DFT results

## α-molybdenum digermanide(100) surface, 12.6 Å film
DFT-PBEsol results
WF: 4.84 eV

## 2H-tantalum disulfide, 2D slab, 2 layers
r²SCAN+D3(BJ)-ATM results
WF: 6.08 eV
experiment: TaS2 (P63/mmc): work function 5.6 eV